Compound, Symmetry, Case, measured, Functional, Remark, Result
tetragonal CsRbBr2F2, I4mm, -, -, PET-MAD-S 1.6 (machine-learned potential), -, ΔHf -2.0 eV per atom
orthorhombic CsCaCuSe2, Cmme, -, -, r2SCAN meta-GGA, doubtful, electron band mass 0.68 m₀
Li2Sn2BrCl5, P1, -, -, GGA-PBEsol, -, cell volume per atom 25 Å³ per atom
monoclinic Sn (elemental tin), C2/m, -, -, r2SCAN meta-GGA, -, electronic density of states near the Fermi level (within about 0.2 eV) 0.042 states/eV per atom
Zr3Ir6Fe2Co, C2/m, -, -, GGA-PBEsol, -, net magnetization 0.3 μB per atom
2H-tungsten(IV) selenide, -, "biaxially strained by +2.25% in the (0001) plane, cell otherwise fixed", unstrained WSe2 (P63/mmc): highest zone-centre phonon 310 cm⁻¹ (resonant Raman scattering), r2SCAN+D3(BJ), without LO-TO splitting, maximum zone-center phonon frequency (no LO-TO splitting) 303 1/cm
tetragonal FeCu4S4, I-42m, -, -, WC, -, cell volume per atom 16 Å³ per atom
21R-carborundum, -, -, "SiC (cubic, F-43m): smallest direct gap 6.0 eV (300 K)", HSE06 hybrid DFT, -, calculated direct band gap 3.952 eV
monoclinic In3Ga3SSe5, Cm, -, -, DFT-LDA, -, directionally averaged hole effective mass (harmonic mean) 0.193 m₀
orthorhombic VRuRhPt, Pmmm, -, -, r2SCAN meta-GGA, -, cell volume per atom 14 Å³ per atom
La6Al2O, Fm-3m, -0.75% uniaxial strain along [110], -, r2SCAN meta-GGA, without LO-TO splitting, maximum zone-center phonon frequency (no LO-TO splitting) 276 1/cm
tetragonal Sc3InN4, I4/mmm, -2% uniaxial strain parallel to [001], -, r2SCAN0, -, calculated direct band gap 2.769 eV
Ca3Al2GaSi2NbO14, C2, -, -, SevenNet-l3i5 (machine-learned potential), -, "Hill shear modulus 38.08 GPa; E_VRH 101.2 GPa; ω_max(Γ) of the simulation cell 949.6 1/cm; energy of mixing ΔE_mix (reference states: Ca3Al3Si2NbO14 and Ca3Ga3Si2NbO14, both in space group P321) 0.713 meV/atom; VRH Poisson's ratio 0.329; polycrystalline longitudinal elastic wave velocity vl 6.467 km/s"
hexagonal Ti5In, P-62m, +0.5% biaxial strain parallel to (0001), -, MGGAC, -, calculated energy gap 0.0 eV
triclinic Bi4O7, P-1, -1.5% biaxial strain parallel to (100), -, r2SCAN meta-GGA, -, distance from Bi to its farthest first-shell neighbor 2.737 Å; perpendicular strain ε⊥ along the (100) normal 1.012 %
tetragonal Ag2HgSe4, I41/a, -, -, optB88-vdW, -, elastic stiffness coefficient c44 3.67 GPa; VRH Poisson's ratio 0.396